DFT results

Task: estimate the DFT-r2SCAN result for a neutral vacant Sb site in BaNi<sub>2</sub>SbSn (space group P4/nmm) (30 atoms per supercell).
Answer: mean outward shift of the defect site's first shell of neighbours 0.580 Å and largest shift of a host atom 0.655 Å

Q: What does DFT-PBEsol give for Au at the Fe position in FeIr<sub>3</sub> (space group Pm-3m) (sublattice concentration 1/8) (remark: doubtful)?
A: The substitution energy is 1.4 eV.

Task: estimate the HISS+SOC result for Sr2ScBiO6 (space group P21/c).
Answer: computed smallest direct gap 4.824 eV and hole mass (harmonic mean over directions) 1.123 m_e

Task: estimate the r2SCAN+D3(BJ) result for a neutral vacant S site (site 1 of 7) in Mo<sub>2</sub>Re<sub>2</sub>S<sub>7</sub>Se (space group Pm) (24 atoms per supercell).
Answer: density of states within about 0.4 eV of the Fermi level 0.351 states/eV per atom

Task: estimate the DFT-r2SCAN result for Zn at the Co position in CoCrMn<sub>2</sub> (space group Fm-3m) (sublattice concentration 1/8) (remark: doubtful).
Answer: lattice constant a 5.910 Å, mean distance from the doped site to its 8 nearest neighbours 2.595 Å and change in volume per atom 1.527 %

Task: estimate the DFT-HSE06 result for Br<sub>3</sub>I<sub>5</sub>O<sub>6</sub>W<sub>4</sub> (space group P1) (remark: doubtful: it includes the strain energy of another functional's geometry).
Answer: energy of mixing from W2O3I4 and W2O3Br4 in the C2/m structure -5.800 meV/atom

Task: estimate the MS-B86bl result for a neutral Hf vacancy (next to 6 S) in a sheet of Hf2SnS5Se (27-atom cell, from the pure elements) (remark: doubtful: it includes the strain energy of another functional's geometry).
Answer: defect formation energy 6.8 eV

Task: estimate the r2SCAN+SOC result for AlInPt<sub>4</sub>Y<sub>2</sub>(10-10) surface (space group P-3m1) (11.5 Å slab).
Answer: density of states within about 0.2 eV of the Fermi level 0.508 states/eV per atom

Q: What does r2SCAN+rVV10 give for stannite Cu2ZnGeS4 (space group I-42m)?
A: The computed widest gap near the Fermi level is 0.755 eV and the computed gap between filled and empty levels is 0.755 eV.
In experiments on it, the band gap is 2.25 eV (stannite, 300 K, direct).

Task: estimate the SOGGA result for Nb<sub>3</sub>W (space group P4/mmm).
Answer: volume 17 Å³ per atom

Task: estimate the r2SCAN+D3(BJ) result for Sr3V2O8 (space group R-3m).
Answer: computed widest gap near the Fermi level 4.119 eV and computed gap between filled and empty levels 4.119 eV
In the lab, it shows a band gap of 3.45 eV (powder, 295 K, UV-visible diffuse reflectance).

Q: What does DFT-r2SCAN give for FeNbRu<sub>2</sub> (space group P4/mmm) (remark: without LO-TO splitting)?
A: The top optical phonon is 276 cm⁻¹.